DFT (PBEsol) gives ordered W0.5Mo0.5N (Pmc21, orthorhombic) (-2.4% (010) biaxial strain) a volume of 10 Å³/atom.
PET-OMat-S (machine-learned potential) gives Mn6NiAlC2 (P4/mmm, tetragonal) a volume of 11 Å³/atom.
PET-OMat-S (machine-learned potential) predicts that ordered Ni3Ga0.5Al0.5 (P4/mmm, tetragonal) (at p = 3 GPa) has a volume of 11 Å³/atom.
r2SCAN meta-GGA predicts that Ca6MgTl (R-3m, rhombohedral) (-3% (0001) biaxial strain) has a volume of 33 Å³/atom.
DFT (PBE) gives Pt2Si (I4/mmm) (at 2.5 GPa) a volume of 16 Å³/atom. In the lab, Pt2Si (I4/mmm) at ambient pressure shows a volume of 15.49 Å³/atom (diffraction).
GFN1-xTB (tight binding) predicts that TlTi5S8 (C2/m, monoclinic) has a volume of 18 Å³/atom.
PET-OMat-S (machine-learned potential) gives RuCo (Cm, monoclinic) a volume of 12 Å³/atom.
DFT (PBE) gives Hf2S (P63/mmc, hexagonal) a volume of 19 Å³/atom.
MACE-MPA-0+D3(BJ) (machine-learned potential) predicts that Al3P2As (I-4m2, tetragonal) has a volume of 21 Å³/atom.
r2SCAN meta-GGA predicts that TiIn (P-6m2) (remark: doubtful) has a volume of 20 Å³/atom.
r²SCAN+SOC gives KBiTi2O6 (Fm-3m, cubic) a volume of 12 Å³/atom.
PET-OMat-S (machine-learned potential) gives BaSb2O6 (P-31m, trigonal) a volume of 16 Å³/atom. Experiment gives it a volume of 15.59 Å³/atom (294 K, diffraction).
CHGNet 0.3.0+D3(BJ) (machine-learned potential) gives 2H-WSe2 a volume of 20 Å³/atom. In experiments on it, the volume is 20.15 Å³/atom (diffraction).
rigid-ion Morse (force field) gives GdFeO3 (Pm-3m) (at 20 GPa) a volume of 11 Å³/atom. Measurements on GdFeO3 (Pnma) at ambient pressure find a volume of 11.50 Å³/atom (diffraction).
DFT-LDA gives GaP (P63mc, hexagonal) (at p = 10 GPa) a volume of 18 Å³/atom. Measurements on GaP (F-43m) at ambient pressure find a volume of 20.24 Å³/atom (diffraction).
PET-OMat-S (machine-learned potential) gives Sr2TaSnO6 (P4/mmm, tetragonal) (at p = 2.5 GPa) a volume of 14 Å³/atom.
GFN1-xTB (tight binding) gives SnPbSi6 (R3m, rhombohedral) a volume of 25 Å³/atom.
DFT (PBEsol) predicts that In2AlP3 (P3m1, trigonal) has a volume of 24 Å³/atom.
PET-OMat-S (machine-learned potential) gives W2NbCrN4 (P3m1, trigonal) a volume of 10 Å³/atom.
LAK predicts that Ag3AuCu2Sn2 (Amm2) (at 15 GPa) has a volume of 16 Å³/atom.
PET-OMAD-S (machine-learned potential) predicts that TiSi2O6 (C222, orthorhombic) (-1% (001) biaxial strain) has a volume of 16 Å³/atom.
DFT (PBE) predicts that GaAlO3 (R-3, rhombohedral) (-0.8% (0001) biaxial strain) has a volume of 9 Å³/atom.
r2SCAN meta-GGA predicts that TaN (P63/mmc, hexagonal) has a volume of 11 Å³/atom. As measured, TaN (P63/mmc) has a volume of 9.89 Å³/atom (diffraction).
PET-OMAD-S (machine-learned potential) predicts that CuInO2 (Pna21) (at 8 GPa) has a volume of 12 Å³/atom. Experiment gives CuInO2 (R-3m) at ambient pressure a volume of 13.60 Å³/atom (diffraction).
DFT (PBE) gives WC-type HfN a volume of 12 Å³/atom. Experimentally, HfN (Fm-3m) has a volume of 11.53 Å³/atom (diffraction).
MACE-MPA-0 (machine-learned potential) gives CaIn2 (P63/mmc, hexagonal) (-2.4% (0001) biaxial strain) a volume of 26 Å³/atom.
DFT (PBE) predicts that L12 Fe3Ga has a volume of 12 Å³/atom. In experiments on Fe3Ga (Pm-3m), the volume is 12.67 Å³/atom (diffraction).
PET-OMAD-S (machine-learned potential) predicts that SiTi (I-4m2, tetragonal) has a volume of 15 Å³/atom.
DFT (PBEsol) predicts that NiSi2 (Fm-3m, cubic) has a volume of 13 Å³/atom. Measurements on it find a volume of 13.17 Å³/atom (diffraction).
rev-vdW-DF2 gives Ge2Ga2Se5 (P-3m1) a volume of 22 Å³/atom.
DFT (PBE) gives MnFe2Si (R-3m) (-0.75% biaxial strain in the (11-20) plane) (remark: doubtful) a volume of 11 Å³/atom. In experiments on unstrained MnFe2Si (Fm-3m), the volume is 10.92 Å³/atom (diffraction).
MACE-MPA-0 (machine-learned potential) predicts that PdNiGe (P3m1, trigonal) (+1.6% (0001) biaxial strain) has a volume of 14 Å³/atom.